First-principles data

HSE gives FeBi$_{2}$HfO$_{6}$ (P2$_{1}$/c, no. 14) (remark: doubtful) a theoretical widest gap in the density of states around E$_{F}$ of 2.692 eV.
DD-PBE0 predicts that a substitutional iron impurity at the manganese site in cubic perovskite CsMnCl$_{3}$ (substitution level 1/8) (remark: doubtful) has a theoretical widest gap in the density of states around E$_{F}$ of 4.779 eV.
HSE06+D3(BJ) predicts that a substitutional indium impurity at the aluminum site in Mg$_{2}$Al$_{2}$Se$_{5}$ (P$\bar{3}$m1, no. 164) (substitution level 1/8) has a theoretical widest gap in the density of states around E$_{F}$ of 1.989 eV and a theoretical gap between the highest occupied and lowest unoccupied levels of 1.989 eV.
r²SCAN gives a substitutional rubidium impurity at the strontium site (6-fold site) in palmierite-type Sr$_{3}$V$_{2}$O$_{8}$ (substitution level 1/12) a theoretical widest gap in the density of states around E$_{F}$ of 3.976 eV and a theoretical gap between the highest occupied and lowest unoccupied levels of 0.000 eV. In experiments on undoped Sr3V2O8 (R-3m), the band gap is 3.45 eV (powder, 295 K, UV-visible diffuse reflectance).
r2SCAN+rVV10 gives Pb$_{2}$Cd$_{2}$S$_{3}$Te (P1, no. 1) a theoretical widest gap in the density of states around E$_{F}$ of 0.797 eV and a theoretical gap between the highest occupied and lowest unoccupied levels of 0.797 eV.
HSE gives Se substituting for Mg in MgSiO3 post-perovskite (Cmcm) (16.7% Se) a theoretical widest gap in the density of states around E$_{F}$ of 3.603 eV and a theoretical gap between the highest occupied and lowest unoccupied levels of 3.603 eV. Measurements on undoped MgSiO3 (enstatite, Pbca) find a band gap of 8.8 eV (300 K, normal-incidence specular reflectance).
HSE predicts that a substitutional selenium impurity at the phosphorus site in Ga$_{3}$AlP$_{4}$ (I$\bar{4}$2m, no. 121) (substitution level 1/16) has a theoretical widest gap in the density of states around E$_{F}$ of 1.929 eV and a theoretical gap between the highest occupied and lowest unoccupied levels of 0.000 eV.
HSE gives Pb3SnS4 (P-1) a theoretical widest gap in the density of states around E$_{F}$ of 0.518 eV and a theoretical gap between the highest occupied and lowest unoccupied levels of 0.518 eV.
LC-ωPBE gives a substitutional lead impurity at the tin site (site 1 of 2) in ZrSnS$_{3}$Se (P3m1, no. 156) (substitution level 1/6) a theoretical widest gap in the density of states around E$_{F}$ of 5.789 eV and a theoretical gap between the highest occupied and lowest unoccupied levels of 5.789 eV.
DD-RSH-CAM predicts that Se substituting for S (site 4 of 4) in In3GaS4 (Pm) (1 in 16) has a theoretical widest gap in the density of states around E$_{F}$ of 2.844 eV and a theoretical gap between the highest occupied and lowest unoccupied levels of 2.844 eV.
HSE gives a neutral indium antisite on the silicon site in Cu$_{2}$In$_{2}$SiS$_{6}$ (Cc, no. 9) (44-atom host supercell) a theoretical widest gap in the density of states around E$_{F}$ of 1.613 eV and a theoretical gap between the highest occupied and lowest unoccupied levels of 0.000 eV.
GGA-PBEsol predicts that a substitutional nitrogen impurity at the oxygen site in Ba$_{2}$LaTaO$_{6}$ (R$\bar{3}$, no. 148) (substitution level 1/18) (remark: doubtful) has a theoretical widest gap in the density of states around E$_{F}$ of 2.296 eV.
LAK gives a neutral arsenic antisite on the indium site (next to 2 As and 2 P) in In$_{2}$Ga$_{4}$P$_{3}$As$_{3}$ (P1, no. 1) (24-atom host supercell) a theoretical widest gap in the density of states around E$_{F}$ of 0.307 eV and a theoretical gap between the highest occupied and lowest unoccupied levels of 0.307 eV.
evGW@r2SCAN gives GaF$_{3}$ (Cmcm, no. 63) a theoretical widest gap in the density of states around E$_{F}$ of 11.29 eV and a theoretical gap between the highest occupied and lowest unoccupied levels of 11.29 eV. Experimentally, GaF3 (R-3c) has a band gap of 9.8 eV.
MS0 predicts that GaBP$_{2}$ (P3m1, no. 156) has a theoretical widest gap in the density of states around E$_{F}$ of 0.756 eV and a theoretical gap between the highest occupied and lowest unoccupied levels of 0.756 eV.
PBE0 gives Ge$_{4}$SSe$_{3}$ (Pm, no. 6) a theoretical widest gap in the density of states around E$_{F}$ of 2.283 eV and a theoretical gap between the highest occupied and lowest unoccupied levels of 2.283 eV. Experimentally, GeS0.25Se0.75 (alloy, Pnma) has a band gap of 1.27 eV (nanostructure, diffuse reflectance).
MS0 gives a neutral lithium antisite on the lanthanum site in double perovskite LiLa$_{2}$ReO$_{6}$ (40-atom host supercell) a theoretical widest gap in the density of states around E$_{F}$ of 2.006 eV and a theoretical gap between the highest occupied and lowest unoccupied levels of 0.055 eV.
r2SCANh gives a neutral antimony antisite on the arsenic site in B$_{4}$PAsSb$_{2}$ (I$\bar{4}$2m, no. 121) (32-atom host supercell) a theoretical widest gap in the density of states around E$_{F}$ of 1.334 eV and a theoretical gap between the highest occupied and lowest unoccupied levels of 1.334 eV.
PBEsol+SOC gives a substitutional gallium impurity at the cadmium site in UCdO$_{4}$ (R$\bar{3}$m, no. 166) (substitution level 1/4) (remark: doubtful: the moment doesn't fit the electron count, so bands are partly filled on this k-mesh) a theoretical widest gap in the density of states around E$_{F}$ of 1.585 eV and a theoretical gap between the highest occupied and lowest unoccupied levels of 0.000 eV.
HISS gives In$_{4}$PAsSb$_{2}$ (I$\bar{4}$2m, no. 121) a theoretical widest gap in the density of states around E$_{F}$ of 0.607 eV and a theoretical gap between the highest occupied and lowest unoccupied levels of 0.607 eV.
rev-vdW-DF2 predicts that a neutral vacancy on the nitrogen sublattice (next to 2 Al, 2 In and 2 Sc) in Sc$_{2}$InAlN$_{4}$ (Cmmm, no. 65) (48-atom host supercell) has a theoretical widest gap in the density of states around E$_{F}$ of 0.820 eV and a theoretical gap between the highest occupied and lowest unoccupied levels of 0.000 eV.
r²SCAN predicts that Ta substituting for Al (4-fold site) in Ca2Al2O5 (Ima2) (1 in 8) has a theoretical widest gap in the density of states around E$_{F}$ of 2.088 eV and a theoretical gap between the highest occupied and lowest unoccupied levels of 1.937 eV.
HISS+SOC gives a substitutional gallium impurity at the antimony site (3-fold site) in Sb$_{2}$AsS$_{2}$ (C2/m, no. 12) (substitution level 1/12) a theoretical widest gap in the density of states around E$_{F}$ of 1.117 eV and a theoretical gap between the highest occupied and lowest unoccupied levels of 1.117 eV.
vdW-DF-cx predicts that Hf substituting for Zr in ZrSe2Br2 (C2/m) (1 in 10) has a theoretical widest gap in the density of states around E$_{F}$ of 1.219 eV and a theoretical gap between the highest occupied and lowest unoccupied levels of 1.219 eV.
HSE gives kyanite (Al$_{2}$SiO$_{5}$) a theoretical widest gap in the density of states around E$_{F}$ of 7.726 eV and a theoretical gap between the highest occupied and lowest unoccupied levels of 7.726 eV. In experiments on it, the band gap is 9.4 eV (kyanite, 300 K, normal-incidence specular reflectance).
HSE predicts that a substitutional scandium impurity at the zinc site in chalcopyrite ZnSnAs$_{2}$ (I$\bar{4}$2d, no. 122) (x_Sc = 10%) (remark: doubtful: the k-mesh, or the interpolation on it, may be too coarse) has a theoretical widest gap in the density of states around E$_{F}$ of 0.806 eV and a theoretical gap between the highest occupied and lowest unoccupied levels of 0.000 eV. When undoped ZnSnAs2 (I-42d) is measured, the band gap is 0.7 eV.
r²SCAN predicts that a substitutional zinc impurity at the gallium site (site 4 of 5) in In$_{3}$Ga$_{5}$P$_{7}$As (Pmm2, no. 25) (substitution level 1/10) has a theoretical widest gap in the density of states around E$_{F}$ of 1.192 eV and a theoretical gap between the highest occupied and lowest unoccupied levels of 0.000 eV.
MVS predicts that Sc$_{2}$Br$_{2}$Cl (C2/m, no. 12) has a theoretical widest gap in the density of states around E$_{F}$ of 0.750 eV and a theoretical gap between the highest occupied and lowest unoccupied levels of 0.750 eV.
r²SCAN predicts that Al substituting for Zn (site 1 of 3) in Mg2Zn5O7 (C2/m) (1 in 15) has a theoretical widest gap in the density of states around E$_{F}$ of 2.231 eV and a theoretical gap between the highest occupied and lowest unoccupied levels of 0.000 eV.
HSE gives Ag substituting for Sn in ilmenite-type ZnSnO3 (R-3) (1 in 8) (remark: doubtful) a theoretical widest gap in the density of states around E$_{F}$ of 1.052 eV. Measurements on undoped ZnSnO3 (R-3) find an optical gap of 3.7 eV (at an unstated temperature, by optical absorption).
AM05 gives wurtzite MgSe (P63mc) a theoretical widest gap in the density of states around E$_{F}$ of 2.651 eV and a theoretical gap between the highest occupied and lowest unoccupied levels of 2.651 eV. Experiment gives MgSe (zincblende, F-43m) a band gap of 4.0 eV.
PBEsol0 gives a neutral barium antisite on the strontium site (site 2 of 2) in BaSr$_{3}$S$_{4}$ (Cmmm, no. 65) (48-atom host supercell) a theoretical widest gap in the density of states around E$_{F}$ of 3.878 eV and a theoretical gap between the highest occupied and lowest unoccupied levels of 3.878 eV.